First-principles data

crystal; symmetry; case; method; mean atomic volume [Å³/atom]; experiment
RaMgAsH; P3m1, No. 156; -; r2SCAN; 24.0; -
Ce2CuRuSi2; P-4m2, No. 115; -0.75% equibiaxial strain in (001); SevenNet-l3i5 (machine-learned potential); 19.1; -
TiTa3Nb2Ru6; P4mm; -; SevenNet-l3i5 (machine-learned potential); 16.1; -
Mo2WPt6Cu3; Cmmm, No. 65; +1% equibiaxial strain in (001); PBEsol; 14.2; -
Ni3Sn4; C2/m, No. 12; under uniaxial strain of -2.4% in the [100] direction; PBEsol; 17.3; unstrained Ni3Sn4 (C2/m): volume = 17.86 Å³/atom (diffraction)
C6Cl2N4S2; P2_1/c, No. 14; -; HSE06+D3; 16.2; volume = 15.53 Å³/atom (293 K, diffraction)
BaCu3O4; Pm-3n, No. 223; -; LDA; 12.0; BaCu3O4 (Cmmm): volume = 14.80 Å³/atom (diffraction)
InAlWO6; P-31c, No. 163; -2.4% equibiaxial strain in (11-20); PBEsol; 10.7; -
Sr2VO3; C2/m, No. 12; -; PET-OMat-S (machine-learned potential); 14.8; -
Mg2ScNi9; R-3m; +1% biaxial strain in the (0001) plane; PET-OMat-S (machine-learned potential); 13.0; -
Ti4AlC2O; P-6m2, No. 187; -; HSE06; 11.7; -
TiRu6Si5; Cmmm; -; PBEsol; 12.6; -
Te2I; C2/m; -; HSE06+D3(BJ); 35.5; Te2I (Pnma): volume = 35.98 Å³/atom (diffraction)
Hf3Ta4TiSi4; Amm2; -1% biaxial strain in the (001) plane; PBEsol; 16.3; -
Fe3Ni2; P4/mmm, No. 123; -; PBEsol; 10.8; -
Ti4O5; I4/m, No. 87; under uniaxial strain of +1% in the [001] direction; PET-OMAD-S (machine-learned potential); 9.9; -
Mg3YTe4; Cmmm, No. 65; +3% equibiaxial strain in (001); SCAN; 28.6; -
Ge3SeTe2; P3m1, No. 156; -; r2SCAN+rVV10; 25.6; -
Co3Ni; R-3m; -3% biaxial strain in the (0001) plane; PBEsol; 9.9; -
Nb3Au2; I4/mmm; -3% uniaxial strain along [001]; PBEsol; 17.1; unstrained Nb3Au2 (I4/mmm): volume = 17.34 Å³/atom (diffraction)
Al2Te5; C2/m; -; PBEsol; 30.0; -
CsNa2P; Fm-3m, No. 225; -; PBEsol+D3; 26.1; -
SbGaN2; P3m1, No. 156; under 3 GPa; PET-OMat-S (machine-learned potential); 15.4; -
AlB4N5; I-4; -1.5% uniaxial strain along [001]; PET-MAD-S 1.6 (machine-learned potential); 6.6; -